First-principles data

| Compound | Symmetry | System | measured | Method | Remark | Result |
|---|---|---|---|---|---|---|
| Ga3AlN4 | P3m1 | Cd substituting for Al, under +3% of biaxial strain in the (0001) plane, 1 in 4 | Ga3AlN4 (alloy, P63mc): band gap = 3.95 eV (film, 106 nm, 300 K, spectroscopic ellipsometry) | PBEsol | doubtful | calculated widest gap near the Fermi level 1.628 eV |
| gallium telluride | I4/mcm, No. 140 | - | - | LDA | - | highest zone-centre vibration of the computed cell 226.2 cm⁻¹ |
| Ba2NbS6Ti | P-3m1, No. 164 | (10-10) facet, 11.7 Å thick film | - | WC | - | work function 3.61 eV |
| Mg3Zn2O5 | Immm | (001) surface, 22.5 Å film | - | PBE+D3(BJ) | - | ionization energy 4.26 eV |
| silica | P2_1, No. 4 | (100) facet, 8.7 Å thick film | bulk SiO2 (quartz, P3121): band gap = 9.0 eV (approximate) | PBEsol | - | calculated band gap 5.18 eV |
| ZnGaAlO4 | Imma | In substituting for Zn, 1 in 4 | - | LDA | doubtful: it includes the strain energy of another functional's geometry | substitution energy 2.19 eV |
| AuCuSn2 | P-6m2, No. 187 | neutral point defect Cu_Au, supercell size: 32 atoms | - | r2SCAN | doubtful | density of states within about 0.4 eV of the Fermi level 0.299 states/eV per atom |
| Hf4S2Se3Te3 | P3m1, No. 156 | point defect Nb_Hf (site 3 of 4), 1 of 12 replaced | - | PBE+D3(BJ) | - | substitution energy 1.63 eV |
| AuPdSn8 | C222, No. 21 | (010) facet, 5.9 Å thick film | - | PBE | doubtful: the k-mesh, or the interpolation on it, may be too coarse | density of states within about 0.2 eV of the Fermi level 0.191 states/eV per atom |
| F5SiY3 | P-62m, No. 189 | neutral point defect Va_F (3-fold site), supercell size: 27 atoms | - | PBE | doubtful | net spin moment of the cell 0.333 μB; largest spin moment on one atom 0.031 μB |
| GaIn2LuO6 | R3, No. 146 | - | - | PBE+D4 | - | calculated widest gap near the Fermi level 1.975 eV; calculated gap between filled and empty levels 1.975 eV |
| NbO4Ti | Cmmm, No. 65 | (100) facet, 9.9 Å thick film | - | MACE-MPA-0 (machine-learned potential) | - | surface energy 0.64 J/m2 |
| Y2TaNbO8 | P1 | N substituting for O (site 3 of 8), 1 in 16 | - | r2SCAN | - | net spin moment of the cell 1 μB; largest spin moment on one atom 0.555 μB |
| GaInSb2 | Pmn2_1, No. 31 | - | Ga0.5In0.5Sb (alloy, F-43m): band gap = 0.43 eV | r2SCAN | doubtful: the gap is so narrow that the bands may be crossed or inverted | calculated band gap 0.09 eV |
| Cs4F2ICl | P4/m | - | - | PBEsol | - | density 4.349 g/cm³; mean distance to the nearest neighbour 3.050 Å; lattice constant a 8.322 Å; lattice constant c 4.035 Å; mean distance from I to its 14 nearest neighbours 3.949 Å; mean distance from Cl to its 14 nearest neighbours 3.805 Å |
| cubic perovskite rubidium manganese fluoride | - | neutral point defect H_i, supercell size: 30 atoms | - | LDA | - | net spin moment of the cell 1 μB; largest spin moment on one atom 4.784 μB |
| In6Te3Se2S | Cm | - | - | PET-OMat-S+D3(BJ) (machine-learned potential) | - | lowest optical phonon at the zone centre (negative if imaginary) 28.52 cm⁻¹ |
| Al2As3Ga | Imm2, No. 44 | (010) facet, 12.2 Å thick film | - | r2SCAN | - | surface energy 0.89 J/m2 |
| AlIn5N6 | P3m1, No. 156 | neutral point defect Al_In (site 2 of 5), 36-atom supercell, referenced to the pure elements | - | r2SCAN | - | defect formation energy -2.90 eV |
| Mo2ReS8Ti | Pmm2, No. 25 | neutral point defect S_Mo (site 2 of 2), 24-atom supercell, referenced to the pure elements | - | optB88-vdW | doubtful: it includes the strain energy of another functional's geometry | defect formation energy 4.45 eV |
| WIr3O8 | Immm | Ta substituting for Ir (site 1 of 2), 1 in 6 | - | BLYP | - | density of states within about 0.4 eV of the Fermi level 0.399 states/eV per atom |
| WMoC2 | P-3m1 | - | - | revPBE | - | density of states within about 0.2 eV of the Fermi level 0.346 states/eV per atom; mean Fermi velocity 3.768 10⁵ m/s |
| Ga3N4Y | P3m1, No. 156 | point defect Ge_N (site 1 of 4), doped with 25% germanium | - | PBE | doubtful | net spin moment of the cell 0.000 μB; largest spin moment on one atom 0.000 μB |
| zirconium diselenide | P2_1/c, No. 14 | point defect N_Se (4-fold site), 1 of 16 replaced | - | PBEsol | - | substitution energy 1.27 eV |
| MnP-type PdGe | Pnma | (010) surface, 8.9 Å film | - | r2SCAN | doubtful: it includes the strain energy of another functional's geometry | surface energy 1.28 J/m2 |
| C | Fd-3m | neutral F interstitial, 54-atom cell, from the pure elements | - | SevenNet-l3i5 (machine-learned potential) | - | defect formation energy 9.45 eV |
| HfWO4 | Cmmm | (010) surface, 13.9 Å film | - | PBEsol | - | density of states within about 0.2 eV of the Fermi level 0.660 states/eV per atom |
| PtS4Se4Sn2Zr | - | neutral point defect Va_Sn in a sheet, supercell size: 36 atoms | - | r2SCAN | - | height between the outermost atoms 3.504 Å; mean outward shift of the defect site's first shell of neighbours -0.158 Å; largest shift of a host atom 1.143 Å |
| Al3GaO6 | R-3, No. 148 | (11-20) facet, 7.3 Å thick film | - | PBE0@PBE | - | ionization energy 9.04 eV |
| CLaLuO | R3m, No. 160 | - | - | MACE-MPA-0 (machine-learned potential) | - | volume 16.4 Å³/atom |
| MgZnAl8Hf2N12 | Cm | - | - | HSE06 | - | calculated band gap 4.81 eV |
| F8Mg3Ni | P2/m, No. 10 | point defect O_F (site 2 of 4), doped with 6.25% oxygen | - | HSE06 | - | calculated gap between filled and empty levels 2.744 eV; net spin moment of the cell 5 μB; largest spin moment on one atom 1.794 μB |